DFT results

r2SCAN meta-GGA predicts that MoSn2 [P6_222] has a V/N of 20.9 Å^3/atom.
rev-vdW-DF2 gives SiAsS3 [C2/m] a V/N of 22.1 Å^3/atom.
r2SCAN meta-GGA gives TaSn2 [P6422] a V/N of 20.5 Å^3/atom. As measured, TaSn2 (Fddd) has a volume of 22.04 Å³/atom (diffraction).
B1WC predicts that CuAlTe2 [Pmn21] has a V/N of 26.9 Å^3/atom.
DFT (PBEsol) predicts that Rb2LiCrI6 [P-3m1] ((0001) biaxial strain, ε = -1.5%) has a V/N of 36.0 Å^3/atom.
DFT-LDA gives Pu2InSi [P4/mmm] (remark: not the ground state) a V/N of 20.9 Å^3/atom.
HSE06 hybrid DFT gives TlNO2 [P3121] (-2.4% biaxial strain in the (0001) plane) a V/N of 17.1 Å^3/atom.
SevenNet-l3i5 (machine-learned potential) gives La2CoCrO6 [R-3] a V/N of 12.2 Å^3/atom.